Simulation summary

| Crystal | Symmetry | Case | Theory | Remark | Result | observed |
|---|---|---|---|---|---|---|
| Fe13Co3 | P4/mmm | -3% biaxial strain in the (001) plane | DFT (PBE) | - | spin polarisation near the Fermi level -3.51 %; largest spin moment on one atom 2.583 μB; energy relative to the unstrained cell 15.47 meV/atom; mean in-plane stress, positive in tension -7.231 GPa | - |
| cubic SrRuO$_{3}$ | Pm$\bar{3}$m, cubic | using the SrNbO$_{3}$ cell parameters | DFT (PBE) | doubtful | spin polarisation near the Fermi level -33.66 %; largest spin moment on one atom 1.301 μB | unstrained SrRuO3 (Pnma): ordered moment = 1.4 μB (for Ru, neutron powder diffraction) |
| hexagonal Ti$_{2}$Cr$_{2}$AlN$_{3}$ | P6$_{3}$mc, hexagonal | (0001)-plane biaxial strain: -4.5%, cell clamped out of plane | optB88-vdW | doubtful: a reported test of magnetic order or of stability may not show what is said of it | spin polarisation near the Fermi level 20.96 %; largest spin moment on one atom 2.099 μB | - |
| orthorhombic HfNb$_{2}$VO$_{8}$ | Cmmm, orthorhombic | +1.6% uniaxial strain parallel to [001] | DFT (PBEsol) | - | spin polarisation near the Fermi level 65.45 %; largest spin moment on one atom 1.494 μB; energy relative to the unstrained cell 2.383 meV/atom; uniaxial stress, positive in tension 4.255 GPa | - |
| trigonal VSnSe$_{4}$ | P$\bar{3}$m1, trigonal | (0001) biaxial strain, ε = -3.6% | LDA (VWN) | - | spin polarisation near the Fermi level 17.13 %; largest spin moment on one atom 0.788 μB | - |
| Sr2TiRuO6 | I4/m | - | AM05 | - | spin polarisation near the Fermi level -28.52 %; largest spin moment on one atom 1.066 μB | - |